DFT results

DFT (r2SCAN) run on Ti2C [R-3m] finished: atomic volume = 13.2 A^3/atom
r2SCAN+rVV10 run on rhombohedral As3CoCuMgZn2 [No. 160] finished: atomic volume = 17.2 A^3/atom
DFT (r2SCAN) run on orthorhombic BY5 [No. 63] finished: atomic volume = 28.0 A^3/atom
DFT (r2SCAN) run on hexagonal CoMoP2 [No. 194] finished: atomic volume = 13.0 A^3/atom
DFT (r2SCAN) run on ScRh3O6 [P21/c], no spin finished: atomic volume = 10.8 A^3/atom
DFT (r2SCAN) run on rhombohedral Cu6Sn [No. 166] finished: atomic volume = 13.3 A^3/atom
DFT (r2SCAN) run on monoclinic BaIr3La5 [No. 12] finished: atomic volume = 35.2 A^3/atom
DFT (r2SCAN) run on HfTaFe4Sn2 [P4/mmm] finished: atomic volume = 15.1 A^3/atom
DFT (r2SCAN) run on ZnHfN [Pc] finished: atomic volume = 12.9 A^3/atom
DFT (r2SCAN) run on HfMn2B4 [Immm] finished: atomic volume = 9.2 A^3/atom
DFT (r2SCAN) run on Ba2Sr2MnFeTaWO12 [R3] finished: atomic volume = 13.2 A^3/atom
DFT (r2SCAN) run on cubic B6O13Zn4 [No. 217] finished: atomic volume = 9.1 A^3/atom [experiment: volume = 9.07 Å³/atom (160 K, diffraction)]
DFT (r2SCAN) run on tetragonal CCoLu [No. 131] finished: atomic volume = 14.2 A^3/atom
r2SCAN+rVV10 run on monoclinic S5Sc2 [No. 5] finished: atomic volume = 23.4 A^3/atom
DFT (r2SCAN) run on Cu2MnAl-type FeGaTi2 finished: atomic volume = 14.8 A^3/atom
DFT (r2SCAN) run on tetragonal Li7O3 [No. 129] finished: atomic volume = 9.2 A^3/atom